Computed values

Within HSE, a neutral Ru vacancy in RuOsTe4 (space group P2/m) (24-atom cell) is found to have a computed widest gap near the Fermi level of 0.472 eV and a computed gap between filled and empty levels of 0.000 eV.
Within rVV10, a neutral Se vacancy (next to 1 Hf and 2 Sn) in HfSnPtSe6 (space group Cm) (27-atom cell) is found to have a computed widest gap near the Fermi level of 0.442 eV and a computed gap between filled and empty levels of 0.442 eV.
Mn2V2O7 (space group P-1) was studied in r2SCAN+rVV10, where its computed widest gap near the Fermi level equals 0.521 eV and its computed gap between filled and empty levels equals 0.521 eV. As measured, Mn2V2O7 (beta, monoclinic thortveitite-like, C2/m) has a band gap of 1.75 eV (powder, UV-vis diffuse reflectance).
YCuSe2 (space group P2_1/c) was studied in r²SCAN, where its computed widest gap near the Fermi level equals 1.209 eV and its computed gap between filled and empty levels equals 1.209 eV.
Within HSE, Ti substituting for Ta in TaO2F (space group Imma) (1 in 8) is found to have a computed widest gap near the Fermi level of 3.000 eV, a computed gap between filled and empty levels of 0.273 eV, a net spin moment of the cell of 1 μB and a largest spin moment on one atom of 0.259 μB. When undoped TaO2F (Pm-3m) is measured, the optical gap is 4.1 eV (powder, diffuse reflectance).
The Ca_{Ga} defect in GaS (space group R-3m) (1 in 14) was studied in HSE06+D3(BJ), where its computed widest gap near the Fermi level equals 1.784 eV and its computed gap between filled and empty levels equals 0.000 eV. As measured, GaS (3-layer polytype, R-3m) has a band gap of 2.55 eV (film, room-temperature photoluminescence).
Zn7Se6Te (space group Imm2) was studied in HSE, where its computed widest gap near the Fermi level equals 1.984 eV and its computed gap between filled and empty levels equals 1.984 eV.
The V_{S}[0] defect (4-fold site) in CdSn2S3 (space group Imm2) (30-atom cell) was studied in HSE, where its computed widest gap near the Fermi level equals 1.298 eV and its computed gap between filled and empty levels equals 1.298 eV.
The As_{Mo} defect in ZrMo2O8 (space group P-3m1) (16.7% As) was studied in HSE06+D3(BJ), where its computed widest gap near the Fermi level equals 3.249 eV, its computed gap between filled and empty levels equals 1.500 eV, its net spin moment of the cell equals 1 μB and its largest spin moment on one atom equals 0.697 μB.
Cl substituting for O in VOF2 (space group P21/c) (1 in 8) was studied in HSE (remark: doubtful), where its computed widest gap near the Fermi level equals 3.176 eV.
Within DD-r2SCANH, Sb substituting for P (site 6 of 6) in In7P6As (space group Cm) (8.33% Sb) is found to have a computed widest gap near the Fermi level of 1.168 eV and a computed gap between filled and empty levels of 1.168 eV.
Within HSE, the Mg_{Pb}[0] defect (site 1 of 3) in MgPb3S3Se (space group R3m) (32-atom cell) is found to have a computed widest gap near the Fermi level of 1.038 eV and a computed gap between filled and empty levels of 1.038 eV.
Within evGW0@PBEsol, Ti substituting for Hf in HfGeO4 (space group I41/a) (1 in 4) is found to have a computed widest gap near the Fermi level of 5.304 eV and a computed gap between filled and empty levels of 5.304 eV.
Within OFR2, Br substituting for Cl (6-fold site) in CsLiCl2 (space group P4/nmm) (1 in 16) is found to have a computed widest gap near the Fermi level of 5.303 eV and a computed gap between filled and empty levels of 5.303 eV.
Within DD-RSH-CAM, F substituting for O in LaOH (space group F-43m) (1 in 8) is found to have a computed widest gap near the Fermi level of 4.917 eV and a computed gap between filled and empty levels of 0.000 eV.
Within HSE, Cd6S2Se3Te (space group P3m1) is found to have a computed widest gap near the Fermi level of 0.634 eV and a computed gap between filled and empty levels of 0.634 eV.
Al substituting for Ga (next to 4 Sb) in Ga2AsSb (space group P3m1) (1 in 16) was studied in HSE, where its computed widest gap near the Fermi level equals 0.211 eV and its computed gap between filled and empty levels equals 0.211 eV. In the lab, undoped GaAs0.5Sb0.5 (alloy, F-43m) shows a band gap of 0.81 eV.
Within r2SCAN+D3(BJ)-ATM, Hf2Zr2S5Se3 (space group P3m1) is found to have a computed widest gap near the Fermi level of 0.896 eV and a computed gap between filled and empty levels of 0.896 eV.
Within HSE, the Na_{Sn} defect in SnSb2Te4 (space group R-3m) (1 in 4) is found to have a computed widest gap near the Fermi level of 0.639 eV and a computed gap between filled and empty levels of 0.000 eV.
ordered Rb0.8K0.2I (space group Immm) was studied in HSE, where its computed widest gap near the Fermi level equals 4.840 eV and its computed gap between filled and empty levels equals 4.840 eV.
Within r²SCAN, the Sb_{Bi} defect in RhBiS (space group P2_13) (1 in 8) is found to have a computed widest gap near the Fermi level of 0.604 eV and a computed gap between filled and empty levels of 0.604 eV.
Within r2SCAN+SOC, the Sc_{In} defect (site 2 of 3) in ordered In0.5Ga0.5N (space group Pm) (1 in 6) is found to have a computed widest gap near the Fermi level of 0.881 eV and a computed gap between filled and empty levels of 0.881 eV. Experiment gives In0.5Ga0.5N (alloy, wurtzite, P63mc) a band gap of 1.75 eV (film, 295 K, optical absorption).
The Zn_{Ga} defect (site 5 of 6) in Ga6AlSb7 (space group P1) (1 in 12) was studied in HSE, where its computed widest gap near the Fermi level equals 0.992 eV and its computed gap between filled and empty levels equals 0.000 eV.
Within DD-RSH-CAM, double perovskite MgLa2PtO6 is found to have a computed widest gap near the Fermi level of 5.282 eV and a computed gap between filled and empty levels of 5.282 eV.
The V_{Se}[0] defect in a sheet of Sb2SSeTe (20-atom cell) was studied in TASK, where its computed widest gap near the Fermi level equals 0.777 eV and its computed gap between filled and empty levels equals 0.777 eV.
The V_{O}[0] defect (4-fold site) in antarcticite (CaH12O6Cl2) (42-atom cell) was studied in LC-ωPBE, where its computed widest gap near the Fermi level equals 12.30 eV and its computed gap between filled and empty levels equals 12.30 eV.
MgLa2VO6 (space group R-3) was studied in HISS (remark: doubtful), where its computed widest gap near the Fermi level equals 4.090 eV.
Within HSE06+D3(BJ), Ti substituting for V in VTe2H (space group R3m) (1 in 13) is found to have a computed widest gap near the Fermi level of 1.199 eV and a computed gap between filled and empty levels of 0.000 eV.
Within rVV10, Sc2H2ClBr3 (space group P3m1) is found to have a computed widest gap near the Fermi level of 2.521 eV and a computed gap between filled and empty levels of 2.521 eV.
Within HSE, the V_{N}[0] defect (next to 1 Al, 2 Ga and 1 Y) in YGaAl2N4 (space group Pm) (32-atom cell) is found to have a computed widest gap near the Fermi level of 1.030 eV, a computed gap between filled and empty levels of 0.717 eV, a net spin moment of the cell of 1 μB and a largest spin moment on one atom of 0.060 μB.
BaPt4As6 (space group C2/c) was studied in r²SCAN, where its computed widest gap near the Fermi level equals 0.384 eV and its computed gap between filled and empty levels equals 0.384 eV.
Within HSE, a neutral Mg vacancy (next to 1 S and 3 Se) in MgCdSSe (space group Cm) (36-atom cell) is found to have a computed widest gap near the Fermi level of 1.994 eV, a computed gap between filled and empty levels of 0.154 eV, a net spin moment of the cell of 2 μB and a largest spin moment on one atom of 0.387 μB.